First-principles data

anhydrite II (CaSO4) (ε_biax = +1% in the (100) plane, all other strains zero) was studied in HSE06@PBE, where its calculated band gap equals 7.99 eV. ordered AlSb0.25As0.75 in P-43m (in the unit cell of Ga4SbAs3) was studied in PBE, where its calculated band gap equals 0.74 eV. Within PBE0, PtSSe in P3m1 is found to have a calculated band gap of 1.13 eV. Within rev-vdW-DF2, GeSi3O8 in Immm is found to have a calculated band gap of 3.90 eV. Within LDA, hexagonal close-packed Ag (under biaxial strain of -1% in the (0001) plane) is found to have a calculated band gap of 0.00 eV. Measurements on unstrained Ag (Fm-3m) find a band gap of 0 eV (a metal, no gap). GeSc2Te4 in R3m was studied in HSE03, where its calculated band gap equals 0.00 eV. Within HSE06@PBE, ordered GaAs0.875P0.125 in P3m1 (under biaxial strain of -1.6% in the (0001) plane) is found to have a calculated band gap of 1.50 eV. Within r2SCAN, ordered Mg0.125Cd0.5Zn0.375O in Pm (+2.4% strain along [001], no Poisson relaxation) is found to have a calculated band gap of 0.65 eV. antifluorite Na2O (sheared by +4.5% between the [001] and [110] axes) was studied in HSE06@PBE, where its calculated band gap equals 3.46 eV. GaB2As3 in P3m1 was studied in LDA, where its calculated band gap equals 0.16 eV. Within PBE0@PBE, As3N5 in Imm2 (+2.4% biaxial strain in the (100) plane) is found to have a calculated band gap of 3.02 eV. Mg3Sb2As2P2 in Cmm2 (-0.5% uniaxial strain along [010]) was studied in r2SCAN, where its calculated band gap equals 0.00 eV.